Simulation summary

compound  space group  case  functional  remark  result  experiment
Al5P3As2  C2  on the lattice of Ga5P3As2  AM05  -  calculated band-gap energy 1.4 eV  -
delta′-Ti2N  I41/amd  -2% biaxial strain in the (100) plane  GFN1-xTB (tight binding)  without LO-TO splitting  highest-frequency Γ mode without LO–TO splitting 366 cm^-1  -
CrTi2  Cmcm  [010] axis strained uniaxially by +2.4%  HISS  -  calculated band-gap energy 0.0 eV  -
PtRuW2  I4/mmm  -  r2SCAN+SOC  -  ΔEf -0.1 eV per atom  -
TiSi2C3  P3m1  external pressure of 10 GPa  PET-OMAD-S+D3(BJ) (machine-learned potential)  -  average volume per atom 10 Å³ per atom  -
Mo3Nb2  I4/mmm  -  DFT (r2SCAN)  -  ρλ along the c-axis 9.480 10⁻¹⁶ Ω m²  -
ZnScSe2  R-3m  on the lattice of MgScSe2  DFT (LDA)  -  N(E) within ~0.2 eV of EF 0.578 states/eV per atom; ⟨vF⟩ 3.092 10⁵ m/s  -
Rh3Ir  Pm-3m  -  r2SCAN+SOC  -  N(E) within ~0.2 eV of EF 1.204 states/eV per atom  -
Pt2TiS2Se4  Cm  keeping the ZrPt2S2Se4 lattice  rVV10  without LO-TO splitting  highest-frequency Γ mode without LO–TO splitting 363 cm^-1  -
InAl4AsSb4  R3m  -0.75% uniaxial strain along [11-20]  hybrid DFT (HSE06)  -  calculated smallest valence-to-conduction band gap at the same k-point 0.506 eV  -
WTi2B6  R-3m  -  hybrid DFT (HSE06)  -  ΔEf -0.9 eV per atom  -
Li2HfCl6  R-3  -  HSE06+D3  -  a 6.316 Å; c lattice constant 18.00 Å; crystallographic density Dx 3.246 g/cc; mean nearest-neighbour (NN) spacing 2.469 Å  -
SnSiSe3  R-3  -  DFT (r2SCAN)  doubtful: it relaxed to a cell whose proportions differ from the given one's by over 8%  calculated band-gap energy 1.1 eV  -
TiO2(B)  C2/m  -  GFN1-xTB (tight binding)  -  average volume per atom 11 Å³ per atom  TiO2 (P42/mnm): volume 10.41 Å³/atom (diffraction)
NbMoS3Se  P3m1  +1.5% uniaxial strain along [11-20]  GFN1-xTB (tight binding)  doubtful: it relaxed to a cell whose proportions differ from the given one's by over 8%  average volume per atom 17 Å³ per atom  -
NbTi3Si8  Cm  -  MACE-MPA-0 (machine-learned potential)  -  average volume per atom 14 Å³ per atom  -
ordered Rb0.75K0.25I2  Cm  -  DFT (PBEsol)  without LO-TO splitting  highest-frequency Γ mode without LO–TO splitting 152 cm^-1  -
Ge2Sn4Se5Te  P3m1  ε_biax = -1.5% in the (11-20) plane  SevenNet-l3i5 (machine-learned potential)  -  average volume per atom 27 Å³ per atom  -
ordered SrLaAgSe1.5S1.5  Cm  -  DFT (PBEsol)  -  ΔEf -1.6 eV per atom  -
GaLaOS2  Pbcm  -  r2SCAN+D3(BJ)-ATM  -  average volume per atom 18 Å³ per atom  -
InGeSbS  P3m1  -  mBEEF  -  orientationally averaged effective hole mass (harmonic average) 0.296 m₀  -
FeNiPd7  Fmm2  -  r2SCAN+rVV10  -  N(E) within ~0.4 eV of EF 0.763 states/eV per atom; spin polarization around the Fermi energy -46.59 %; maximum local spin moment 3.549 μ_B; mixing energy relative to Fe2Pd7 and Ni2Pd7 in the Fmmm structure -19.82 meV per atom  -
Hf3TiIn  Imm2  -  TPSS  doubtful: it includes the strain energy of another functional's geometry  ΔEf -0.1 eV per atom  -
HfBaLi2O4  I-42m  keeping the Li2BaTiO4 lattice  DFT (r2SCAN)  -  lowest optical-branch frequency at the BZ center (negative for an imaginary mode) 134.3 cm^-1  -
ordered YIn0.5Ga0.5  Amm2  -  r2SCAN+rVV10  doubtful: it includes the strain energy of another functional's geometry  ΔEf -0.7 eV per atom  -
PdHfSc2  P4/mmm  -  optB88-vdW  -  average volume per atom 20 Å³ per atom  -
GaRu3  Fm-3m  -  HSE12s  -  N(E) within ~0.2 eV of EF 0.546 states/eV per atom; spin polarization around the Fermi energy 85.11 %; elastic modulus C11 95.81 GPa; elastic modulus C12 343.2 GPa; elastic modulus C44 161.9 GPa; maximum local spin moment 2.182 μ_B  -
MoY6O12  R-3  +3% [11-20]/[1-100] shear strain  DD-RSH-CAM+SOC  -  calculated smallest valence-to-conduction band gap at the same k-point 4.833 eV  -
NbTi5C6  P-3m1  -  PET-MAD-S 1.6 (machine-learned potential)  without LO-TO splitting  highest-frequency Γ mode without LO–TO splitting 701 cm^-1  -
AuTi3N2  P6_3/mmc  -  DFT (LDA)  -  N(E) within ~0.4 eV of EF 0.600 states/eV per atom  -
Sr2SbCl  R-3m  -  DFT (r2SCAN)  without LO-TO splitting  highest-frequency Γ mode without LO–TO splitting 139 cm^-1  -
ScInPbCl6  P312  -  DFT (LDA)  doubtful: it relaxed to a cell whose proportions differ from the given one's by over 8%; without LO-TO splitting  highest-frequency Γ mode without LO–TO splitting 287 cm^-1  -